Computed values

Calculations on Sb2Se2Te (space group R-3m) with rev-vdW-DF2 yield a volume per atom of 28.8 Å3/atom. Experiment gives Sb2Se2Te (R3m) a volume of 28.79 Å³/atom (diffraction).

With PET-OMat-S (machine-learned potential), we obtain for ScAgHf2O6 (space group I-42m) a volume per atom of 12.6 Å3/atom.

Calculations on KNbO3 (space group P4mm, #99) (+2.4% uniaxial strain parallel to [100]) with CHGNet 0.3.0+D3(BJ) (machine-learned potential) yield a volume per atom of 13.4 Å3/atom. In experiments on unstrained KNbO3 (P4mm), the volume is 12.98 Å³/atom (diffraction).

With DFT (LDA), we obtain for tetragonal PbTiO3 (space group P4mm) (+3% biaxial strain in the (001) plane) a volume per atom of 12.3 Å3/atom. Experiment gives unstrained PbTiO3 (P4mm) a volume of 12.68 Å³/atom (298 K, diffraction).

Calculations on wurtzite ZnSe with PET-OMat-S (machine-learned potential) yield a volume per atom of 23.6 Å3/atom. Experiment gives it a volume of 22.39 Å³/atom (diffraction).

Calculations on ScYAlN3 (space group P3m1, #156) with MACE-MPA-0+D3(BJ) (machine-learned potential) yield a volume per atom of 11.2 Å3/atom.

With EAM (force field), we obtain for PtNi2Al3 (space group Fmm2, #42) (-1.2% uniaxial strain parallel to [100]) a volume per atom of 14.4 Å3/atom.

Calculations on M'-LuTaO4 (under biaxial strain of +2% in the (001) plane) with PET-OMat-S (machine-learned potential) (remark: doubtful: this method may have relaxed the cell to another structure than the given one) yield a volume per atom of 12.9 Å3/atom. In experiments on unstrained LuTaO4 (P2/c), the volume is 11.92 Å³/atom (diffraction).